Computed values

Within r2SCAN+rVV10, Ba2SnBi2 (space group Cmc21) is found to have an E_form of -0.9 eV atom⁻¹.
In experiments on Ag2SO4 (Fddd), the formation enthalpy is -716 kJ/mol (298.15 K, evaluated thermochemical table). Within r²SCAN, Ag2SO4 (space group I-42m) is found to have an E_form of -1.0 eV atom⁻¹.
CoPd4Pt4 (space group I4/mmm) was studied in r²SCAN, where its E_form equals -0.1 eV atom⁻¹.
Within r²SCAN, Dy2(SO3)2(SO4)·2H2O (space group C2/c) is found to have an E_form of -2.0 eV atom⁻¹.
Ti3SeBr7 (space group P3) was studied in r2SCAN+U+rVV10, where its E_form equals -1.4 eV atom⁻¹.
Sc3PdCu2In3 (space group P-62m) was studied in r²SCAN, where its E_form equals -0.5 eV atom⁻¹.
Within r²SCAN, BaPd2Zn2 (space group I4/mmm) is found to have an E_form of -0.5 eV atom⁻¹.
Within r²SCAN, CaMgGa4 (space group Immm) is found to have an E_form of -0.4 eV atom⁻¹.
Cs3Cu2CdCl9 (space group C2/m) was studied in r2SCAN+U+rVV10, where its E_form equals -1.5 eV atom⁻¹.
Measurements on ThTi2O6 (C2/m) find a formation enthalpy of -3095 kJ/mol (brannerite, drop solution calorimetry). Within r²SCAN, brannerite-type ThTi2O6 is found to have an E_form of -3.6 eV atom⁻¹.
SrAgZnGe2 (space group I-4m2) was studied in r²SCAN, where its E_form equals -0.4 eV atom⁻¹.
Mg6PdAu2 (space group P-3m1) was studied in r²SCAN, where its E_form equals -0.5 eV atom⁻¹.
Within r²SCAN, CoRhGa2 (space group P4/mmm) is found to have an E_form of -0.5 eV atom⁻¹.
ZrMnAs2 (space group P4/nmm) was studied in r²SCAN, where its E_form equals -0.8 eV atom⁻¹.
Within r²SCAN, YNbC2 (space group R-3m) is found to have an E_form of -0.6 eV atom⁻¹.
RbK2TlI4 (space group P2/m) was studied in r2SCAN+rVV10, where its E_form equals -1.4 eV atom⁻¹.
UMn2Si2 (space group I4/mmm) was studied in r²SCAN, where its E_form equals -0.5 eV atom⁻¹.
Within r²SCAN, PdAuAl2 (space group P4/mmm) is found to have an E_form of -0.6 eV atom⁻¹.
AgTiF5 (space group C2/c) was studied in r²SCAN, where its E_form equals -3.0 eV atom⁻¹.
Within r2SCAN+rVV10, Hg5Sb2Br5 (space group P-1) is found to have an E_form of -0.3 eV atom⁻¹.
La2MgMoO6 (space group P21/c) was studied in r2SCAN+U, where its E_form equals -3.2 eV atom⁻¹.
MgIrZn2 (space group I4/mmm) was studied in r²SCAN, where its E_form equals -0.3 eV atom⁻¹.
Within r2SCAN+U, AcFeO3 (space group Imma) is found to have an E_form of -2.9 eV atom⁻¹.
Within r²SCAN, Rb3ScO3 (space group C2/m) is found to have an E_form of -2.2 eV atom⁻¹.
Co3GeSb5 (space group P2/m) was studied in r²SCAN, where its E_form equals 0.0 eV atom⁻¹.
La5Pt4AuAl15 (space group I4mm) was studied in r²SCAN, where its E_form equals -0.9 eV atom⁻¹.
LiAcOTe (space group P4/nmm) was studied in r²SCAN, where its E_form equals -2.5 eV atom⁻¹.
FeZn6 (space group Fm-3m) was studied in r²SCAN, where its E_form equals 0.0 eV atom⁻¹.
Ca3Ga3Ge2 (space group Cmcm) was studied in r²SCAN, where its E_form equals -0.6 eV atom⁻¹.
Within r²SCAN, Sr6Au3N (space group P21/c) is found to have an E_form of -0.7 eV atom⁻¹.
MnRu5Si4 (space group P4/mmm) was studied in r²SCAN, where its E_form equals -0.6 eV atom⁻¹.
Ag2Au5Sb (space group Cmmm) was studied in r²SCAN, where its E_form equals 0.0 eV atom⁻¹.